DFT results

## cubic perovskite AlYO3 (space group Pm-3m), under 5 GPa pressure
DFT (PBEsol) results
mean atomic volume: 9.8 Å³ per atom
experiment: AlYO3 (P63/mmc) at ambient pressure: volume 12.34 Å³/atom (diffraction)

## hexagonal WC (space group P-6m2)
DFT (PBE) results
mean atomic volume: 10.5 Å³ per atom
experiment: volume 10.38 Å³/atom (diffraction)

## NbTa2Si6 (space group C222), +1.6% (100) biaxial strain
revTPSS results
mean atomic volume: 14.7 Å³ per atom

## Cs2Ba2Cl5Br (space group Cmmm)
PET-OMAD-S (machine-learned potential) results
mean atomic volume: 42.8 Å³ per atom